Q: What does PET-OMat-S (machine-learned potential) give for HfWCN in #156?
A: The elastic stiffness constant C44 is 150.3 GPa, the Hill-averaged Poisson ratio is 0.233, the longitudinal wave velocity of the polycrystalline aggregate is 6.255 km s⁻¹, the transverse elastic wave velocity in the polycrystal is 3.689 km s⁻¹ and the θD from the mean sound velocity is 542.4 K.

Q: What does WC give for AlSb in F-43m?
A: The total energy with respect to the NaCl-type structure is -152.2 meV atom⁻¹.

Task: estimate the GFN1-xTB (tight binding) result for WZ gallium arsenide.
Answer: polycrystalline shear modulus in the Voigt-Reuss-Hill approximation 29.91 GPa, VRH-averaged elastic modulus E 76.14 GPa, energy relative to zinc blende 4.90 meV atom⁻¹, Hill-averaged Poisson ratio 0.273, empirical Vickers hardness estimate 4.516 GPa and longitudinal wave velocity of the polycrystalline aggregate 4.381 km s⁻¹
In experiments on GaAs (F-43m), the Young's modulus is 119 GPa (single crystal), the Poisson's ratio is 0.24, the microindentation hardness is 721 kgf/mm² and the longitudinal speed of sound is 5150 m/s, or 5.15 km/s. In experiments on GaAs (phase not stated), the shear modulus is 46.6 GPa (isotropic average).

Q: What does PET-OMat-S (machine-learned potential) give for cubic SrZrO3 in Pm-3m?
A: The polycrystalline shear modulus in the Voigt-Reuss-Hill approximation is 88.96 GPa, the VRH-averaged elastic modulus E is 223.4 GPa, the elastic stiffness constant C11 is 309.7 GPa, the elastic stiffness constant C12 is 73.82 GPa, the elastic stiffness constant C44 is 73.57 GPa and the Hill-averaged Poisson ratio is 0.256.
In experiments on SrZrO3 (Pnma), the Poisson's ratio is 0.25. In experiments on SrZrO3 (perovskite, Pnma), the Young's modulus is 170 GPa.

Q: What does r2SCAN give for Ta₅NbN₆ in #8 (remark: doubtful: it includes the strain energy of another functional's geometry)?
A: The formation energy from the elements is -1.35 eV atom⁻¹.

Q: What does GLLB-SC give for CuNbO₃ in #167 (-3% uniaxial strain parallel to [112̄0])?
A: The effective mass of electrons is 0.70 mₑ.

Task: estimate the PBE+D3(BJ) result for TaNbS2Te2 in P-6m2 (+3% biaxial strain in the (0001) plane, other dimensions held).
Answer: density of states within about 0.2 eV of the Fermi energy 0.890 states/eV per atom, energy difference ΔE with respect to the unstrained lattice 20.81 meV atom⁻¹ and mean in-plane stress σ∥ (positive = tensile) 5.125 GPa

Task: estimate the PBE result for Mo₂SSe₃ in #164 (5% unlike-species pairs, P3̄m1 ordering) (remark: doubtful: it includes the strain energy of another functional's geometry).
Answer: relative energy E_rel (reference: P6̄m2 ordering) -1.722 meV atom⁻¹

Task: estimate the r2SCAN result for ZnGeVO₄ in #62.
Answer: largest local spin magnetic moment μ_spin 2.650 μ_B

Q: What does LDA+SOC give for W₂SSeTe₂ in #156?
A: The calculated bandgap energy is 0.56 eV.

Q: What does PBE0 give for Ga3As2P in I-4m2?
A: The calculated min. direct gap is 2.076 eV.

Q: What does LDA give for KCuTiN2 in P-4m2 (+1% biaxial strain in the (001) plane, other dimensions held)?
A: The harmonic average of the effective mass of holes over crystal directions is 1.328 mₑ.

Task: estimate the PET-OMAD-S (machine-learned potential) result for cubic BaZrO3 in Pm-3m (remark: without LO-TO splitting).
Answer: maximum zone-center phonon frequency (no LO-TO splitting) 484 1/cm
As measured, it has a highest zone-centre phonon of 516 cm⁻¹ (cubic perovskite, single crystal, infrared reflectivity with Kramers-Kronig analysis).

Q: What does r2SCAN give for BaCaTi₂O₆ in #160?
A: The lowest zone-centre optic mode frequency (negative when imaginary) is -117.0 1/cm.

Task: estimate the SevenNet-0 (machine-learned potential) result for ScAl3O6 in R32 (R32 order with 50% unlike pairs).
Answer: transverse elastic wave velocity in the polycrystal 5.218 km s⁻¹ and θD from the mean sound velocity 816.9 K

Q: What does PBE give for Nd₅Mn₂B₂C₅ in #65 (remark: 4f levels left out)?
A: The calculated gap between occupied and unoccupied bands at the sampled k-points (may overestimate the band gap, reported as 0 below 0.1 eV) is 0.00 eV.

Q: What does r2SCAN give for orthorhombic iron disulfide (-2% (001) biaxial strain)?
A: The atomic volume is 13.1 A^3/atom.
In the lab, unstrained FeS2 (Pnnm) shows a volume of 13.61 Å³/atom (diffraction).

Task: estimate the PBEsol result for ZrN (zirconium nitride) in #194.
Answer: cell parameter a 3.158 angstrom, lattice constant c 5.429 angstrom, ρ_calc 7.455 g cm⁻³ and average nearest-neighbor distance 2.273 angstrom
Experiment gives ZrN (Fm-3m) a density of 7290 kg/m³, or 7.29 g/cm³ (theoretical, fully dense).

Task: estimate the r2SCAN result for LaPt₅ in #191 (+1.6% uniaxial strain parallel to [11̄00]).
Answer: atomic volume 18.8 A^3/atom
Experimentally, unstrained LaPt5 (P6/mmm) has a volume of 18.42 Å³/atom (diffraction).

Q: What does LDA give for spinel cadmium thioaluminate in #227 (remark: doubtful: the result may have an error that comes from the set-up or the analysis)?
A: The effective mass of electrons is 0.34 mₑ.

Q: What does r2SCAN give for MnRhNiSn in #216 (pressure: 20 GPa)?
A: The density of states within about 0.2 eV of the Fermi energy is 0.629 states/eV per atom, the ⟨vF⟩ is 4.715 10⁵ m/s, the spin polarisation near the Fermi level is -39.67 % and the largest local spin magnetic moment μ_spin is 3.774 μ_B.

Task: estimate the HSE06 result for MgSnN2 in P3m1 (on the lattice of MgGeN2).
Answer: calculated min. direct gap 1.389 eV
When unstrained MgSnN2 (alloy, Fm-3m) is measured, the band gap is 2.3 eV.

Task: estimate the LDA result for CsLiPb₂Cl₆ in #123 (pressure: 1.5 GPa).
Answer: atomic volume 31.7 A^3/atom

Task: estimate the r2SCAN result for zinc-blende SiGe in F-43m.
Answer: atomic volume 21.4 A^3/atom